With PBEsol, we obtain for rhombohedral Sr₂(BN₂)(N₃) [R3̄m] a mass density of 2.99 g/cm³.
With r2SCAN, we obtain for anatase hafnium(IV) oxide (nonmagnetic calculation) a mass density of 8.32 g/cm³ and an energy of cohesion of 7.78 eV per atom. Measurements on HfO2 (phase not stated) find a density of 10.2 g/cm³ and a cohesive energy of 7.815 eV per atom (heats of formation).
Calculations on monoclinic Eu₃MgSi₂O₈ [C2/c] with r²SCAN, from the elastic constants yield a polycrystalline P-wave velocity VP of 5.62 km/s, a polycrystalline transverse sound velocity of 3.16 km/s and an elastic Debye temperature of 445 K.
With HSE06, we obtain for monoclinic S₃O₈ [Cm] a theoretical band gap Eg of 6.59 eV.
With r2SCAN, we obtain for LiMgVO4 [Cmcm] (remark: without LO-TO splitting) an ω_max(Γ) of 885 cm^-1.
Calculations on trigonal ordered BSe₀.₂₅S₀.₇₅ [P3m1] with r2SCAN yield a mass density of 2.98 g/cm³, an E_compound − E_competing phases of 25 meV per atom and an energy of cohesion of 4.90 eV per atom.
Calculations on LiMgB [F-43m] with PBEsol yield an average volume per atom of 14.6 A^3/atom.
With r²SCAN, averaged at 300 K, we obtain for orthorhombic Cs₃Ag₂Pb₂Cl₉ [Cmce] a mean hole effective mass mh* of 0.56 m_e.
Calculations on orthorhombic NaMg₂InS₄ [Cmmm] with r2SCAN yield a high-frequency dielectric constant ε∞ (r2SCAN) of 5.16.
With DD-r²SCANH, we obtain for alpha-quartz-type aluminium orthophosphate a smallest vertical gap relative to the band gap Eg, both from DD-r2SCANH of 0.09 eV.
With r²SCAN+rVV10, we obtain for tetragonal BaCdBiP [I4/mmm] a mass density of 6.97 g/cm³, an energy of cohesion of 3.15 eV per atom and a density of states at the Fermi energy of 0.071 per eV per atom.
Calculations on orthorhombic barium difluoride with r²SCAN+rVV10 yield a magnetization M of 0.00 μ_B/atom.
With a calculation of effective masses (r²SCAN on HSE06's structure, without spin-orbit coupling), we obtain for rhombohedral LiMgGaTeO₆ [R3] a mean hole effective mass mh* of 3.81 m_e, an electron effective mass for density of states calculations of 0.43 m_e, a lightest principal electron mass of 0.37 m_e, an electron effective mass in the heaviest direction of 0.49 m_e, a splitting between the lowest and next conduction bands at the conduction band minimum of 4.93 eV and a valence-band DOS effective mass of 12.11 m_e.
With G0W0@r²SCAN, we obtain for rhombohedral RbPt₂Se₃ [R3̄m] a lowest direct r2SCAN+G0W0 bandgap of 1.75 eV and a lowest direct bandgap relative to the fundamental bandgap (one-shot GW from r2SCAN) of 0.00 eV.
With r2SCAN, we obtain for tetragonal Mo₃Si₂ [P4/mbm] an average volume per atom of 14.2 A^3/atom.
Calculations on hexagonal Mg₅PdAl₃ [P6̄2m] with r2SCAN yield an average volume per atom of 19.1 A^3/atom.
With r2SCAN, we obtain for a (111)-oriented surface of cubic Sn₈P₇S [Fm3̄m] a surface energy γ of 0.49 J/m2.
Calculations on MgMnB4 [Cmmm] with LDA yield a 1/α at 30.4 nm (TDDFT) of 46.2 nm, a 1/α at 58.4 nm (TDDFT) of 10.1 nm, a TDDFT reflectance at 30.4 nm of 0.61 % and a TDDFT reflectance at 58.4 nm of 26.4 %.
With r2SCAN, we obtain for inverse perovskite Sr₃PbO an average volume per atom of 27.6 A^3/atom. Experiment gives it a volume of 27.32 Å³/atom (diffraction).
Calculations on B2 MgTl with anisotropic Eliashberg theory in PBEsol yield a Tc (aniso. Eliashberg) of 1.7 K. Experimentally, it has a superconducting temperature of 2.7 K (half of normal resistance lost).
With r2SCAN, we obtain for cubic Y₃InO₆ [Ia3̄] a hole effective mass in the heaviest direction of 9.00 m_e, a vertical energy spacing from the valence band edge to the next band below of 0.11 eV, a minimum energy separation to the next conduction band for states near the CBM of 2.20 eV, a minimum splitting between the top two valence bands near the VBM of 0.00 eV, an energy separation between the CBM and the opposite-spin conduction band edge of 0.00 eV and an absolute VBM offset between spin channels of 0.00 eV.
Calculations on orthorhombic CsScO₂ [Pna2₁] with r2SCAN yield a mass density of 4.14 g/cm³, an E_compound − E_competing phases of -20 meV per atom and an energy of cohesion of 5.52 eV per atom.
With r2SCAN, we obtain for monoclinic YBi₃O₄S₂ [Pm] a mass density of 7.98 g/cm³, an E_compound − E_competing phases of 41 meV per atom and an energy of cohesion of 4.46 eV per atom.
Calculations on tetragonal CuAlSi₂P₄ [I4̄] with HSE06 yield a theoretical band gap Eg of 1.63 eV.
With optB86b-vdW, we obtain for tetragonal LiPbSeBr [P4/nmm] an average volume per atom of 28.9 A^3/atom.
Calculations on orthorhombic YScP [Pnma] (wavelength: 633, thickness: 10) with PBEsol, for the best-conducting or the mean polarisation (remark: above a zero of ε1 at 1.24 eV that is too damped to count) yield an energy ħω_pl of the lowest plasma resonance (highest-conductivity or mean polarisation) of 15.68 eV.
With r2SCAN, we obtain for rhombohedral Li₅MgAlSn [R3m] a smallest principal plasma frequency ħω_p of 5.53 eV, a flat-surface absorptance averaged over the solar spectrum of 38 %, a LSPR quality factor −ε′/ε″ (λ = 800 nm) of 2.24, a R at 800 nm of 76 %, a T_vis (daylight, 10 nm thick film) of 49 % and a variation of reflectance R with polarisation at 800 nm of 9 points.
Calculations on monoclinic lithium cadmium vanadate [Pc] with at 0 K, r²SCAN yield a largest component of the clamped Pockels tensor of 2.14 pm/V, a maximum clamped electro-optic figure of merit n³r of 13.2 pm/V and a maximum clamped electro-optic figure of merit n³r/ε (ε along the field) of 1.78 pm/V.
Calculations on orthorhombic RaAc₂Te₃S₃ [Pmmn] with r²SCAN+rVV10 yield a smallest principal plasma frequency ħω_p of 0.11 eV, a flat-surface absorptance averaged over the solar spectrum of 43 %, a LSPR quality factor −ε′/ε″ (λ = 1064 nm) of 6.60, a R at 1064 nm of 70 %, a T_vis (daylight, 10 nm thick film) of 89 % and a variation of reflectance R with polarisation at 1064 nm of 75 points.
Calculations on SbAsO4 [P21/m] with HSE06+D3 yield an enthalpy of formation of -1.29 eV per atom.
Calculations on monoclinic LiMgZn₃P₃ [Cm] with r2SCAN yield a mass density of 3.78 g/cm³, an E_compound − E_competing phases of 33 meV per atom and an energy of cohesion of 2.75 eV per atom.
With HSE06, we obtain for trigonal Tl₆PdO₃ [P3̄1m] a theoretical band gap Eg of 0.00 eV.